First-principles data

According to PBE, the (10-10) layered hexagonal aluminum nitride surface (film 8.6 angstroms in thickness) has a valence band maximum below the vacuum level of 4.74 eV. In experiments on AlN (P63mc), the ionisation energy is 9.5 eV (air-exposed epitaxial film, unchanged after sputter and anneal, synchrotron ARUPS).
At the PBEsol+D3 level, a neutral Sr-site vacancy (VSr) in cubic strontium selenide (SrSe) in Fm-3m, No. 225 (32 atoms per supercell) (remark: doubtful: the moment doesn't fit the electron count, so bands are partly filled on this k-mesh) shows a net magnetic moment of the simulation cell (spin only) of 1.38 μ_B and a largest single-site spin moment (m_max) of 0.166 μ_B.
According to PBE, orthorhombic Cu3Sn in Pmmn, No. 59 has an electronic DOS in a window of about ±0.4 eV centered on the Fermi energy of 0.275 states/eV per atom.
According to LDA, a two-dimensional crystal of monoclinic BiSbTe3 in P2/m, No. 10 (2-layer) has an E_vac − E_CBM of 4.42 eV.
According to WC, the (001) facet of monteponite (cadmium oxide) (film 20.9 angstroms in thickness) (remark: doubtful: it includes the strain energy of another functional's geometry) has a surface energy per unit area of 0.63 J/m². In the lab, CdO (Fm-3m) shows a mean surface energy of 0.5 J/m² (rough surface enthalpy from heat of dissolution of powder, heat of solution calorimetry).
At the PBE level, the (10-10) facet of zinc oxide (ZnO) (film 5.7 angstroms in thickness) shows an E_vac − E_CBM of 4.49 eV. Measurements on the (10-10) surface of ZnO (P63mc) find an electron affinity of 4.6 eV ((10-10) face).
According to LDA, triclinic SbI3Cl3F5 in P1, No. 1 (remark: doubtful: it includes the strain energy of another functional's geometry) has a ΔHf of -1.38 eV per atom.
At the PBEsol level, the (001) surface of W in Pm-3n (8.2 Å film) shows a calculated energy gap of 0.00 eV. In experiments on bulk W (β, Pm-3n), the band gap is 0 eV (a metal, no gap).
According to PET-MAD-S 1.6+D3(BJ) (machine-learned potential), the (11-20) surface of Al2CS in R3m (3.4 Å film) has a surface energy per unit area of 0.91 J/m².
At the PBEsol level, orthorhombic NbZrTiN3 in Fmm2, No. 42 shows a cell volume per atom of 10.6 Å3/atom.
According to PBEsol, Zn at the Al position (ZnAl) (next to 4 As) in tetragonal Al5P3As2 in I-4m2, No. 119 (site fraction 1/25) has a ΔE_sub of 1.40 eV.
At the PW91 level, the (001) NaCl-type calcium telluride surface (film 9.4 angstroms in thickness) (remark: doubtful: it includes the strain energy of another functional's geometry) shows a surface energy per unit area of 0.28 J/m².